Simulation summary

1. Li2B4O7 (space group I41cd): r²SCAN+rVV10 C33 51.0 GPa, C44 58.3 GPa, C66 56.9 GPa [lab value: C33 55.4 GPa (tetragonal), C44 57.8 GPa (single crystal, 298 K), C66 46.4 GPa (tetragonal)]
2. Li2GeO3 (space group Cmc21): r²SCAN+rVV10 C33 143 GPa, C44 56.0 GPa, C66 37.8 GPa
3. ZnTe (space group F-43m): revPBE+D3 C33 69.1 GPa, C44 31.0 GPa, C66 31.0 GPa [lab value: C44 31.2 GPa (cubic)]
4. hP12-WB2 (space group P63/mmc): PBE C33 678 GPa, C44 225 GPa, C66 222 GPa
5. α-Zr (space group P63/mmc): r2SCAN C33 169 GPa, C44 33.8 GPa, C66 45.4 GPa [lab value: C33 165.17 GPa (hcp, single crystal, 298 K), C44 32 GPa (hcp, single crystal, 298 K), C66 35.3 GPa (α, single crystal, 298 K)]
6. beta-HfB2O5: revPBE+D3 C33 432 GPa, C44 149 GPa, C66 125 GPa
7. zinc-blende CuI: HSEsol C33 56.2 GPa, C44 22.0 GPa, C66 22.0 GPa [lab value: C44 18.2 GPa (sphalerite)]
8. corundum-type Ti2O3 (space group R-3c): PBE0 C33 292 GPa, C44 59.8 GPa, C66 99.2 GPa
9. zinc-blende BeTe: PBE+D3 C33 103 GPa, C44 53.5 GPa, C66 53.5 GPa
10. RhCeAs (space group Pnma): AM05 C33 230 GPa, C44 53.5 GPa, C66 48.1 GPa
11. MnWO4 (space group P2/c): BEEF-vdW C33 239 GPa, C44 51.4 GPa, C66 20.9 GPa
12. GaTi2N MAX phase: LAK C33 302 GPa, C44 132 GPa, C66 126 GPa
13. CdSb-type ZnSb: optB88-vdW C33 86.2 GPa, C44 19.1 GPa, C66 30.1 GPa
14. alpha-Cr: r²SCAN0 C33 216 GPa, C44 101 GPa, C66 101 GPa [lab value: C44 99 GPa (bcc, 298 K)]
15. 3C-SiC: optB86b-vdW C33 385 GPa, C44 242 GPa, C66 242 GPa [lab value: C44 252 GPa (β (zincblende))]
16. C14 TiCr2 (space group P63/mmc): PBEsol C33 313 GPa, C44 60.3 GPa, C66 93.0 GPa
17. RTP (RbTiO5P): optB88-vdW C33 161 GPa, C44 53.3 GPa, C66 44.6 GPa
18. RuO2 (space group Pa-3): r²SCAN0 C33 488 GPa, C44 199 GPa, C66 199 GPa [lab value: C44 144 GPa (cubic Pa-3, Brillouin scattering)]
19. B27 FeB: revPBE+D3 C33 559 GPa, C44 227 GPa, C66 227 GPa
20. Er (space group P63/mmc): rev-vdW-DF2 C33 94.5 GPa, C44 29.3 GPa, C66 29.8 GPa [lab value: C33 85.54 GPa (hexagonal, single crystal, 298 K), C44 28.1 GPa (hcp, single crystal, 298 K, adiabatic)]
21. chalcopyrite CuGaSe2 (space group I-42d): vdW-DF-cx C33 90.6 GPa, C44 38.8 GPa, C66 39.4 GPa
22. chalcopyrite AgGaS2 (space group I-42d): BEEF-vdW C33 65.3 GPa, C44 23.3 GPa, C66 28.0 GPa [lab value: C33 75.8 GPa (tetragonal, single crystal, 298 K), C44 24.9 GPa (average of published measurements), C66 30.8 GPa (tetragonal, single crystal, 298 K)]
23. hcp Cd (space group P63/mmc): PBE+D3 C33 55.3 GPa, C44 17.0 GPa, C66 26.3 GPa [lab value: C33 50.8 GPa (hcp, 293 K), C44 20.25 GPa (single crystal, 300 K), C66 37.6 GPa (hcp, 293 K)]
24. Cu3SbSe4 (space group I-42m): revPBE+D3 C33 83.7 GPa, C44 28.1 GPa, C66 25.3 GPa
25. cubic BiAgCs2Cl6: revPBE C33 19.5 GPa, C44 7.1 GPa, C66 7.1 GPa [lab value: C44 8.6 GPa (give or take 1, at 293 K, by Brillouin light scattering, on a single crystal)]
26. CoF2 (space group P42/mnm): PBE+D3 (remark: D3 may have made this false) C33 187 GPa, C44 33.8 GPa, C66 82.3 GPa
27. antifluorite Na2S (space group Fm-3m): HSE06 C33 57.3 GPa, C44 18.6 GPa, C66 18.6 GPa [lab value: C44 21.3 GPa (antifluorite)]
28. akermanite MgCa2Si2O7: revTPSS C33 150 GPa, C44 25.8 GPa, C66 58.8 GPa [lab value: C33 151 GPa (295 K, piezoelectric resonance), C44 30 GPa (295 K, piezoelectric resonance), C66 54 GPa (295 K, piezoelectric resonance)]
29. spinel Cr2ZnS4: PBEsol C33 143 GPa, C44 43.1 GPa, C66 43.1 GPa
30. calcite-type MgCO3: B3LYP C33 153 GPa, C44 52.5 GPa, C66 89.3 GPa [lab value: C33 153.7 GPa (Brillouin spectroscopy), C44 54.8 GPa (magnesite, 298 K), C66 93 GPa (Brillouin scattering)]
31. skutterudite Ru4PrP12: BLYP C33 252 GPa, C44 94.8 GPa, C66 94.8 GPa
32. cubic CaF2: r²SCAN+D4 C33 174 GPa, C44 36.0 GPa, C66 36.0 GPa [lab value: C44 33.9 GPa (fluorite, single crystal, 298 K), C66 33.8 GPa (fluorite, single crystal)]